DFT results

Task: estimate the PET-OMat-S (machine-learned potential) result for niobium diarsenide (NbAs₂) (No. 12) (started as C2).
Answer: volume 18.6 Å^3/atom
Experimentally, it has a volume of 18.01 Å³/atom (295 K, diffraction).

Task: estimate the GGA-PBEsol result for ordered SnCdSe₁.₅Te₀.₅ (No. 12) (at 1 GPa).
Answer: volume 25.1 Å^3/atom

Q: What does r²SCAN give for Ruddlesden-Popper Ba2SnO4 (I4/mmm)?
A: The volume is 16.4 Å^3/atom.
When Ba2SnO4 (I4/mmm) is measured, the volume is 16.17 Å³/atom (diffraction).

Q: What does mBEEF give for L12 titanium trialuminide (-1% uniaxial strain along [110])?
A: The volume is 15.3 Å^3/atom.

Task: estimate the MEAM (force field) result for the Co-Mn-Fe compound Co₆Mn₅Fe (No. 12).
Answer: volume 11.5 Å^3/atom

Q: What does LDA give for TiCoSi (titanium cobalt silicide) (No. 216)?
A: The volume is 13.6 Å^3/atom.

Task: estimate the rev-vdW-DF2 result for InBi₃S₂Te₄ (No. 160).
Answer: volume 30.5 Å^3/atom

Task: estimate the MACE-MPA-0+D3(BJ) (machine-learned potential) result for C₂N₄O₄S₃ (No. 15) (at 4.5 GPa).
Answer: volume 13.2 Å^3/atom
In experiments on C2N4O4S3 (C2/c) at ambient pressure, the volume is 15.61 Å³/atom (293 K, diffraction).

Task: estimate the MACE-MPA-0 (machine-learned potential) result for RuCo₂AlC (ruthenium cobalt aluminum carbide) (No. 123).
Answer: volume 11.2 Å^3/atom

Q: What does HISS give for Zr₂W₂N₃ (zirconium tungsten nitride) (No. 12)?
A: The volume is 12.1 Å^3/atom.

Task: estimate the GGA-PBEsol result for ZnY2GeN4 (I-42m).
Answer: volume 14.5 Å^3/atom

Q: What does rev-vdW-DF2 give for HgBrI (No. 36) (at 2 GPa)?
A: The volume is 31.6 Å^3/atom.

Task: estimate the GGA-PBEsol result for alpha-cesium perrhenate.
Answer: volume 21.2 Å^3/atom

Q: What does r²SCAN give for PdCaBN (No. 129) (+1% biaxial strain in the (110) plane)?
A: The volume is 13.7 Å^3/atom.

Q: What does r²SCAN give for GaCoF6 (R-3) (at 2.5 GPa)?
A: The volume is 11.0 Å^3/atom.

Task: estimate the PET-OMat-S (machine-learned potential) result for Li3YSb2 (P-3m1).
Answer: volume 21.3 Å^3/atom

Task: estimate the SevenNet-l3i5 (machine-learned potential) result for CrNbCN (P4/mmm) (+2.4% biaxial strain in the (001) plane).
Answer: volume 10.6 Å^3/atom

Q: What does r²SCAN give for the Ir-Cu compound IrCu₁₁ (No. 189) (+1.5% biaxial strain in the (11-20) plane)?
A: The volume is 12.0 Å^3/atom.

Q: What does BEEF-vdW give for Np (P4/nmm)?
A: The volume is 18.6 Å^3/atom.
As measured, Np (Pnma) has a volume of 19.22 Å³/atom (diffraction).

Q: What does PET-OMAD-S (machine-learned potential) give for NaZn₂AlSe₄ (sodium zinc aluminum selenide) (No. 1)?
A: The volume is 24.2 Å^3/atom.

Task: estimate the r²SCAN result for ScGaAl₂O₆ (scandium gallium aluminum oxide) (No. 164) (+3% uniaxial strain along [0001]).
Answer: volume 10.1 Å^3/atom

Task: estimate the r²SCAN result for BeZnTe₂ (beryllium zinc telluride) (No. 122).
Answer: volume 25.5 Å^3/atom

Task: estimate the GGA-PBEsol result for Al4B2N2As3P (P1) (at 15 GPa).
Answer: volume 13.4 Å^3/atom

Task: estimate the PET-OMat-S (machine-learned potential) result for ordered Mn₈Sn₀.₅Ge₀.₅ (No. 12).
Answer: volume 11.5 Å^3/atom

Task: estimate the GGA-PBEsol result for Ag₂Ce₂O₂TeS (No. 74).
Answer: volume 18.8 Å^3/atom

Task: estimate the GGA-PBEsol result for the Yb-Ru-In compound YbRuIn₂ (No. 63).
Answer: volume 20.9 Å^3/atom

Q: What does GGA-PBEsol give for P₃Cl₁₄Br (No. 87) (-1% uniaxial strain along [110])?
A: The volume is 25.9 Å^3/atom.

Q: What does HSE give for the Mg-Cd-Sc-Al compound MgCd₂Sc₆Al₃ (No. 12)?
A: The volume is 20.7 Å^3/atom.

Task: estimate the GGA-PBEsol result for chalcopyrite cadmium tin arsenide (No. 122) (+2% uniaxial strain along [100]).
Answer: volume 28.2 Å^3/atom

Q: What does r2SCAN+D3(BJ) give for C₁₀H₁₀O₄S₂ (No. 2) (at 6 GPa)?
A: The volume is 8.0 Å^3/atom.
In the lab, C10H10O4S2 (P-1) at ambient pressure shows a volume of 10.29 Å³/atom (296 K, diffraction).

Task: estimate the r²SCAN result for Hf₂PdN (hafnium palladium nitride) (No. 63) (+1% uniaxial strain along [100]).
Answer: volume 15.0 Å^3/atom

Task: estimate the GGA-PBEsol result for V2CSb (P63/mmc) (+1.5% biaxial strain in the (0001) plane).
Answer: volume 13.4 Å^3/atom